Calculated properties

Hf3Pd4Bi2Sb2 (I-42m); DFT (r2SCAN); electron Frohlich coupling: 0.094; electron polaron binding: 2.1 meV; electron polaron mass: 0.24 m_e; hole Frohlich coupling: 0.143; hole polaron binding: 3.2 meV; hole polaron mass: 0.51 m_e
Bi2MgS4 (C2/m); DFT (r2SCAN); energy above hull: 0.0 meV/atom; cohesive energy: 3.37 eV/atom; density: 5.55 g/cm³; formation energy with spin-orbit coupling: -0.700 eV/atom
Hf2Ru3Sb2 (R3m); DFT (r2SCAN); highest phonon frequency: 260 cm-1; highest longitudinal phonon frequency at gamma: 260 cm-1; mean phonon frequency: 161 cm-1; Debye temperature of the mean phonon frequency: 309 K; widest phonon gap: 0 cm-1; zero point energy: 30.0 meV/atom
Bi7O5F11 (C2); DFT (r2SCAN); computed least direct gap with spin-orbit coupling: 3.97 eV [measured: band gap = 4.05 eV (UV-vis diffuse reflectance)]